Nb2TaCN2 (No. 44), (010)-plane biaxial strain: -1% by GGA-PBE -> volume 11 Å³ per atom
CsCl-type KI by PET-OMAD-S+D3(BJ) (machine-learned potential) -> volume 35 Å³ per atom [observed: KI (Fm-3m): volume 43.78 Å³/atom (diffraction)]
GeO (Fm-3m) by GGA-PBEsol -> bulk modulus 126 GPa
ordered Hg0.25Mg0.75S0.75Se0.25 (No. 156) by MACE-MPA-0 (machine-learned potential) -> energy of formation -1.1 eV per atom